{"compound": "TaTiO4", "space_group": "Cmmm, orthorhombic", "system": "under biaxial strain of +0.5% in the (100) plane", "method": "SevenNet-0 (machine-learned potential)", "V/N [Å³/atom]": 11.5}
{"compound": "Sb2Se2Te", "space_group": "R-3m", "system": "+1% biaxial strain in the (0001) plane", "method": "GW (G₀W₀@PBE)", "theoretical electronic band gap [eV]": 0.29}
{"compound": "TiBaS3", "space_group": "R3m, rhombohedral", "method": "DFT-LDA", "theoretical electronic band gap [eV]": 0.00, "experimental value": "TiBaS3 (hexagonal, P63cm): band gap = 0.3 eV (approximate value)"}
{"compound": "hexagonal close-packed Tc", "method": "CHGNet 0.3.0 (machine-learned potential)", "remark": "without LO-TO splitting", "highest optical phonon frequency at Γ [cm-1]": 59}
{"compound": "cubic BaZrO3", "space_group": "Pm-3m", "method": "DFT (PBE)", "remark": "without LO-TO splitting", "highest optical phonon frequency at Γ [cm-1]": 468, "experimental value": "highest zone-centre phonon = 516 cm⁻¹ (cubic perovskite, single crystal, infrared reflectivity with Kramers-Kronig analysis)"}
{"compound": "Ti3SrBa2O9", "space_group": "Cmmm, orthorhombic", "system": "-2.4% strain applied along the [010] axis", "method": "DFT (PBE)", "remark": "doubtful", "harmonic mean of the directional hole effective masses [m0]": 1.210}
{"compound": "YSc2InN4", "space_group": "I-4m2", "system": "-1.2% biaxial strain in the (110) plane", "method": "DFT (PBE)", "εzz (z normal to the (110) plane) [%]": 0.687}
{"compound": "Al2Y2GeSi", "space_group": "Amm2, orthorhombic", "system": "P = 16 GPa", "method": "DFT (PBEsol)", "maximum distance from Ge to its first-shell neighbors [angstrom]": 2.903, "(V − V0)/V0 [%]": -12.39}
{"compound": "CuPb2CdO4", "space_group": "Pmm2, orthorhombic", "system": "P = 6 GPa", "method": "DFT-LDA", "N(E) within ~0.2 eV of EF [states/eV per atom]": 0.342, "largest local magnetic moment (spin contribution) [Bohr magnetons]": 0.000}
{"compound": "KBiNb2O6", "space_group": "P4/mmm", "system": "at 10 GPa", "method": "PET-MAD-S 1.6 (machine-learned potential)", "V/N [Å³/atom]": 12.4}
{"compound": "TiLi8O6", "space_group": "P63cm, hexagonal", "method": "DFT-LDA", "V/N [Å³/atom]": 9.0}
{"compound": "TiWSi2", "space_group": "Pmc21, orthorhombic", "system": "under biaxial strain of +2% in the (001) plane", "method": "DFT (PBEsol)", "maximum distance from Ti to its first-shell neighbors [angstrom]": 2.609, "εzz (z normal to the (001) plane) [%]": -1.862}